MACE-MPA-0 (machine-learned potential) predicts that NiSc (space group Pm-3m) has an average volume per atom of 16.0 Å^3/atom. In experiments on it, the volume is 15.94 Å³/atom (diffraction).

GFN1-xTB (tight binding) predicts that Ga3AlAs4 (space group Pm) ((001)-plane biaxial strain: +2%) has an average volume per atom of 24.1 Å^3/atom.

optB88-vdW predicts that MoSTe (space group R3m) has an average volume per atom of 22.0 Å^3/atom.

PET-MAD-S 1.6+D3(BJ) (machine-learned potential) predicts that InS (space group P-6m2) ((0001)-plane biaxial strain: -1.5%) has an average volume per atom of 25.7 Å^3/atom. Measurements on unstrained InS (Pnnm) find a volume of 23.29 Å³/atom (diffraction).

DFT-PBEsol predicts that CsKH6PbO6 (space group R3) has an average volume per atom of 11.7 Å^3/atom.

PET-OMAD-S (machine-learned potential) gives Sn (space group Pm-3m) an average volume per atom of 27.8 Å^3/atom. In experiments on Sn (I41/amd), the volume is 27.06 Å³/atom (298 K, diffraction).

DFT-PBEsol gives ZnIn2SiO6 (space group P-6m2) an average volume per atom of 11.6 Å^3/atom.

DFT-PBE predicts that NaLiSbNbS6 (space group R3) has an average volume per atom of 25.5 Å^3/atom.

PET-OMAD-S (machine-learned potential) gives PtNiSi2 (space group Pmn2_1) (under uniaxial strain of -1.5% in the [010] direction) an average volume per atom of 13.4 Å^3/atom.

DFT-PBE predicts that FeIrNi2 (space group Fm-3m) (remark: doubtful) has an average volume per atom of 11.8 Å^3/atom.

PET-MAD-S 1.6 (machine-learned potential) predicts that ZrWN (space group Cm) has an average volume per atom of 13.7 Å^3/atom.

PET-MAD-S 1.6 (machine-learned potential) predicts that TiRu3Al6 (space group Amm2) (-1% biaxial strain in the (010) plane) has an average volume per atom of 13.9 Å^3/atom.

DFT (r2SCAN) gives YNi4B (space group P6/mmm) ((10-10)-plane biaxial strain: +1.2%) an average volume per atom of 12.3 Å^3/atom.

DFT-PBEsol gives Lu4Ti3O12 (space group R-3) (at 16 GPa) an average volume per atom of 10.1 Å^3/atom.

PET-OMat-S (machine-learned potential) predicts that Nb3V2N5 (space group I4/mmm) ((001)-plane biaxial strain: -0.5%) has an average volume per atom of 10.2 Å^3/atom.

DFT-PBE predicts that Mg2Cd2P2BrCl (space group C2) (under uniaxial strain of +1% in the [010] direction) has an average volume per atom of 29.0 Å^3/atom.

DFT-PBEsol predicts that Li8IrO6 (space group R-3) (P = 2.5 GPa) has an average volume per atom of 8.2 Å^3/atom.

DFT-PBEsol predicts that BaSrZr2Te6 (space group P-6m2) has an average volume per atom of 32.6 Å^3/atom.

PBE+D3(BJ) predicts that TaNbSe2Te2 (space group P3m1) has an average volume per atom of 23.5 Å^3/atom.

PET-OMat-S (machine-learned potential) predicts that ZrTi3Si4 (space group Pm) has an average volume per atom of 15.7 Å^3/atom.

MACE-MPA-0 (machine-learned potential) predicts that B1 CsH has an average volume per atom of 32.0 Å^3/atom. As measured, CsH (Fm-3m) has a volume of 32.40 Å³/atom (diffraction).

DFT (LDA) gives MoSeTe (space group P3m1) (P3m1 order with 14% unlike pairs) an average volume per atom of 22.1 Å^3/atom.

DFT-PBEsol gives β-Fe2PO5 (space group I41/amd) (at 10 GPa) an average volume per atom of 10.5 Å^3/atom. In experiments on Fe2PO5 (I41/amd) at ambient pressure, the volume is 11.08 Å³/atom (293 K, diffraction).

optB88-vdW predicts that SrPbHf2O6 (space group P4/mmm) has an average volume per atom of 14.3 Å^3/atom.

SevenNet-0 (machine-learned potential) gives Ge3Si5 (space group Amm2) an average volume per atom of 21.5 Å^3/atom.

PET-OMat-S (machine-learned potential) gives BaTeSe (space group Fmmm) (+1% biaxial strain in the (010) plane) an average volume per atom of 37.1 Å^3/atom.

GFN1-xTB (tight binding) predicts that Ge3Si2 (space group R3m) has an average volume per atom of 23.3 Å^3/atom.

DFT-PBEsol predicts that AlB2-type HfB2 (under uniaxial strain of -1.5% in the [0001] direction) has an average volume per atom of 9.6 Å^3/atom. As measured, unstrained HfB2 (P6/mmm) has a volume of 9.90 Å³/atom (diffraction).

GFN1-xTB (tight binding) predicts that Si7Ge (space group P-43m) has an average volume per atom of 22.3 Å^3/atom.

DFT (LDA) gives SrCaZrTiO6 (space group P-42c) (under uniaxial strain of +2% in the [001] direction) an average volume per atom of 12.1 Å^3/atom.

DFT-PBEsol predicts that HfTiN2 (space group P4/mmm) (at 6 GPa) has an average volume per atom of 10.2 Å^3/atom.

PBE+D3(BJ) predicts that MgZn3Se4 (space group Pmm2) has an average volume per atom of 24.1 Å^3/atom.